We ran r²SCAN on MgYSn2 intermetallic [P4/mmm, No. 123] and found that its lattice constant a is 4.771 Å and its lattice constant c is 4.334 Å.
We ran r2SCAN+rVV10 on hafnium telluride (Hf3Te2) [I4/mmm, No. 139] and found that its lattice constant a is 3.680 Å and its lattice constant c is 18.29 Å. Measurements on it find a = 3.684, c = 17.901 Å (cell quoted from ICSD entry 75936).
When Ag2SnSe3 [Fdd2] is calculated with GGA-PBEsol, the lattice constant a is 8.491 Å, the lattice constant b is 25.66 Å and the lattice constant c is 11.81 Å.
We ran r²SCAN on Sn on the Si site (site 3 of 5) in Ge2Si5C5 [P3m1, No. 156] (sublattice concentration 1/20) and found that its lattice constant a is 3.178 Å, its lattice constant c is 16.93 Å, its mean distance from the doped site to its 4 nearest neighbours is 2.615 Å and its change in volume per atom is 0.657 %.
When Zn on the Ni site (site 1 of 5) in Fe5Pt4Ni7 intermetallic [Pmmm, No. 47] (14.3% Zn-doped) is calculated with GGA-PBEsol, the lattice constant a is 3.632 Å, the lattice constant b is 3.689 Å, the lattice constant c is 14.52 Å, the mean distance from the doped site to its 12 nearest neighbours is 2.609 Å and the change in volume per atom is 1.301 %.
When NaLi4NBr2 [R-3m, No. 166] is calculated with HSE, the lattice constant a is 3.813 Å, the lattice constant c is 31.45 Å, the density is 2.824 g/cm³, the mean distance to the nearest neighbour is 2.283 Å and the shortest distance between two atoms is 1.884 Å.
When magnesium scandium hafnium oxide (MgSc2HfO6) [R3, No. 146] is calculated with r²SCAN, the lattice constant a is 5.311 Å and the lattice constant c is 14.21 Å.
When Li2HCl [R-3m] is calculated with r²SCAN, the lattice constant a is 3.348 Å, the lattice constant c is 16.03 Å, the density is 1.611 g/cm³, the mean distance to the nearest neighbour is 2.307 Å and the shortest distance between two atoms is 2.260 Å.